DFT results

PBE gives KTiOSe in Pmm2, no. 25 an atomic volume of 24.3 Å³ per atom. As measured, unstrained GaAs (F-43m) has a volume of 22.59 Å³/atom (diffraction). bond-order (force field) gives the gallium arsenide GaAs (ε_[110] = +1.6%, uniaxial) an atomic volume of 22.9 Å³ per atom. Experimentally, MnB2 (P6/mmm) has a volume of 7.92 Å³/atom (diffraction). BLYP gives the manganese boride MnB2 in P6/mmm, no. 191 (remark: not the ground state) an atomic volume of 7.8 Å³ per atom. revPBE predicts that MoSTe in F-43m, no. 216 has an atomic volume of 23.5 Å³ per atom. PET-MAD-S 1.6 (machine-learned potential) gives the hafnium zirconium niobium nitride HfZr4NbN6 in Cm, no. 8 (+1.5% biaxial strain parallel to (001)) an atomic volume of 12.1 Å³ per atom. MEAM (force field) predicts that Fe3Co intermetallic in Cmmm, no. 65 (ε_[010] = -1.5%, uniaxial) has an atomic volume of 11.5 Å³ per atom. PBEsol predicts that AgCuAl2 intermetallic in P4mm, no. 99 (ε_[100] = +3%, uniaxial) has an atomic volume of 15.0 Å³ per atom. When Sb2Se2Te (R3m) is measured, the volume is 28.79 Å³/atom (diffraction). r2SCAN+rVV10 gives Sb2Se2Te in R-3m an atomic volume of 28.9 Å³ per atom. RPBE predicts that CdAl11 intermetallic in Amm2, no. 38 has an atomic volume of 17.2 Å³ per atom. PET-OMat-S (machine-learned potential) predicts that the lutetium yttrium oxide LuYO3 in P3m1, no. 156 has an atomic volume of 13.2 Å³ per atom. Experiment gives MgAl2O4 (Fd-3m) a volume of 9.42 Å³/atom (diffraction). r2SCAN predicts that MgAl2O4 in I4/mmm has an atomic volume of 9.8 Å³ per atom. MACE-MPA-0+D3(BJ) (machine-learned potential) gives the strontium aluminum hafnium oxide SrAl2HfO6 in R32, no. 155 an atomic volume of 10.3 Å³ per atom. PBE predicts that Ni3Cu3Sn2 in Pm (+1.5% biaxial strain in the (001) plane) has an atomic volume of 13.9 Å³ per atom. Experimentally, Li2IrIn (Fm-3m) at ambient pressure has a volume of 17.01 Å³/atom (diffraction). LDA predicts that Li2IrIn intermetallic in F-43m, no. 216 (5 GPa) has an atomic volume of 14.1 Å³ per atom. LDA predicts that SnSi4Ge5 in I-4m2, no. 119 (ε_[110] = +0.5%, uniaxial) has an atomic volume of 21.8 Å³ per atom. SevenNet-l3i5 (machine-learned potential) gives Mn2SSe in P-6m2 (+2% uniaxial strain along [1-100]) (remark: doubtful: it relaxed to a cell whose proportions differ from the given one's by over 8%) an atomic volume of 18.2 Å³ per atom.